cubic Cs₂NpBr₆ (space group #225) by PBEsol → largest spin moment on one atom 3.016 μB
tetragonal Ba₂SrFeO₆ (space group #87), (100) surface, 5.9 Å thin film by r2SCAN → largest spin moment on one atom 2.213 μB
Cu2Cr3AsS8 (space group R-3m) by HSE06 → largest spin moment on one atom 2.828 μB
trigonal CoAs₂O₆ (space group #162) by EV93 (remark: not the ground state) → largest spin moment on one atom 2.691 μB [experimental value: ordered moment 2.66 μB (for Co, low-temperature neutron powder diffraction)]